Calculated properties

With PBE, we obtain for Ruddlesden-Popper Sr₂HfO₄ a formation enthalpy of -3.20 eV/atom. Calculations on MnNBr (P-6m2) with rVV10 (remark: not the ground state) yield a magnetic moment per atom of 1.33 μ_B/atom. With PET-OMat-S (machine-learned potential), we obtain for AgAu₂In₃ (P3m1, #156) (remark: doubtful: it relaxed to a cell whose proportions differ from the given one's by over 8%) a formation enthalpy of -0.04 eV/atom. With PBEsol, we obtain for ordered ZnS₀.₅Se₀.₅ (P3m1, #156) (remark: without LO-TO splitting) a top zone-centre optical mode of 302 1/cm. With LDA (VWN), we obtain for LaCuO₂ (P3m1, #156) a Fermi-level density of states of 0.181 states/eV per atom and an average electron speed at the Fermi level of 1.666 10⁵ m/s. Calculations on Cu2AgAl2 (R-3m) with PET-OMat-S (machine-learned potential) yield a lowest zone-centre optic mode frequency (negative when imaginary) of 72.82 1/cm. Calculations on Ni₃Cu (Pmmm, #47) with PBEsol yield a V/N of 10.5 Å³/atom. With LDA, we obtain for wurtzite Si₀.₅Ge₀.₅ (+2% uniaxial strain along [1-100], other dimensions held) (remark: without LO-TO splitting) a top zone-centre optical mode of 408 1/cm. As measured, Si0.5Ge0.5 (diamond-type random alloy, Fd-3m) has a highest zone-centre phonon of 490 cm⁻¹ (film, 300 K, Raman scattering). Calculations on Ga2AlInAsSb3 (Cm) with PBEsol yield a formation enthalpy of -0.13 eV/atom. Calculations on Sr₂HfZrO₆ (Pmm2, #25) (at 12 GPa) with PBEsol yield a cell length a of 4.021 Å, a b-axis lattice constant of 8.053 Å, a lattice constant c of 4.045 Å, a density of 6.857 g/cm3, a mean NN distance of 2.136 Å and a distance from oxygen to the closest atom in its first coordination shell of 1.980 Å. With SevenNet-0 (machine-learned potential), we obtain for Pb₂ZrSnO₆ (P4/mmm, #123) a lowest zone-centre optic mode frequency (negative when imaginary) of -120.4 1/cm. With AM05, we obtain for BaSrLaRuO₆ (R3, #146) (-3% biaxial strain in the (0001) plane) a magnetic moment per atom of 0.30 μ_B/atom.